First-principles data

Compound  Space group  Method  Bulk elastic modulus [GPa]  experiment
mullite-type BiMn2O5  -  PBE+U, Reuss's bound, as under hydrostatic pressure  115  bulk modulus 138 GPa (synchrotron powder XRD in diamond anvil cell)
olivine-type BeAl2O4  -  optB86b-vdW  222  bulk modulus 242 GPa
α-ZrCr2  -  PET-OMat, Reuss's bound at 300 K, on a structure that the potential relaxed and DFT didn't  163  bulk modulus 162 GPa (C15)
B1 LaS  -  optB88-vdW  84  bulk modulus 89 GPa
Cr3C2  Pnma  PBE+D3  340  bulk modulus 319 GPa (polycrystal, ultrasonic interferometry)
CdI2-type CoBr2  -  rev-vdW-DF2, Reuss's bound, as under hydrostatic pressure  22  bulk modulus 24.9 GPa
cubic GaP  -  hybrid DFT (HSE06)  87  bulk modulus 88 GPa (zincblende)
monoclinic As2Te3  -  HSE06+D3, Reuss's bound, as under hydrostatic pressure  38  bulk modulus 24 GPa (powder, high-pressure X-ray diffraction)
CaF2  Fm-3m  hybrid DFT (HSE06)  83  bulk modulus 84.5 GPa (adiabatic)
rhombohedral BiFeO3  -  r²SCAN+rVV10  122  bulk modulus 100 GPa (powder, synchrotron XRD in a diamond anvil cell at room temperature)
Ba4Ru3O10  Cmce  DFT (PBE)  98  bulk modulus 113.3 GPa (X-ray diffraction to 5.4 GPa)
rocksalt RbBr  -  r²SCAN+rVV10  16  bulk modulus 13 GPa (rocksalt, 293 K)
cubic Laves phase ZrFe2  -  revPBE+D3  167  bulk modulus 148.2 GPa
CeRhIn5  P4/mmm  BLYP  52  bulk modulus 82.5 GPa (tetragonal HoCoGa5 type, single crystal, 300 K, resonant ultrasound spectroscopy)
Cd2SiO4  Fddd  hybrid DFT (HSE06)  123  bulk modulus 119.2 GPa (single crystal, 298 K, single-crystal X-ray diffraction in a diamond-anvil cell to 9.51 GPa)
Ti2InC  P63/mmc  BLYP  113  bulk modulus 148 GPa (MAX phase)
Nb2AlC MAX phase  -  AM05  187  bulk modulus 165 GPa (sound velocities)
defect stannite HgIn2Te4  -  SCAN  28  bulk modulus 29.9 GPa (defect stannite, single crystal, 77 K or room temperature, ultrasonic pulse superposition)
Fe3Si  Fm-3m  revTPSS  240  -
C  Fd-3m  revPBE  423  bulk modulus 443 GPa (diamond)
akimotoite (MgSiO3)  -  revPBE  179  bulk modulus 212 GPa (ilmenite, adiabatic)
paraelectric SbSI  Pnma  DFT (r2SCAN)  14  -
HoMnO3  P63cm  PBE+D3  162  -
antifluorite Mg2Pb  -  rVV10  33  bulk modulus 38.6 GPa